DFT results

indium monosulfide (C2/m), start: r²SCAN by G0W0@r2SCAN -> minimum direct G0W0 band gap (r2SCAN starting point) 2.28 eV, difference between the direct and fundamental band gaps (G0W0 from r2SCAN) 0.70 eV [experimental value: InS (β, orthorhombic): smallest direct gap = 2.58 eV]
AuNaSe (Cmcm), start: r²SCAN by G0W0@r2SCAN -> minimum direct G0W0 band gap (r2SCAN starting point) 3.36 eV, difference between the direct and fundamental band gaps (G0W0 from r2SCAN) 0.35 eV
beryllium imide (P4/nmm), start: r²SCAN by G0W0@r2SCAN -> minimum direct G0W0 band gap (r2SCAN starting point) 5.94 eV, difference between the direct and fundamental band gaps (G0W0 from r2SCAN) 0.00 eV
SrGeO3 (Pm-3m), start: r²SCAN by G0W0@r2SCAN -> minimum direct G0W0 band gap (r2SCAN starting point) 3.33 eV, difference between the direct and fundamental band gaps (G0W0 from r2SCAN) 0.74 eV [experimental value: smallest direct gap = 3.5 eV (cubic perovskite)]